{"compound": "CoBr2", "space_group": "P-3m1", "system": "on the r2SCAN+D4 structure", "method": "DFT-HSE06", "remark": "on the structure from r²SCAN+D4", "optical permittivity ε_opt": 4.02}
{"compound": "ZrSe3", "space_group": "P21/m", "method": "B3LYP", "remark": "it relaxed far from the starting structure", "calculated lowest direct bandgap [eV]": 1.92}
{"compound": "vuorelainenite (MnV2O4)", "method": "PBE+D3", "remark": "D3 may have made this false", "C33 [GPa]": 223, "C44 [GPa]": 43.7, "C66 [GPa]": 43.7}
{"compound": "covellite copper monosulfide", "space_group": "P6_3/mmc", "method": "vdW-DF-cx", "volume [Å³ per atom]": 17, "observed": "volume = 16.96 Å³/atom (295 K, diffraction)"}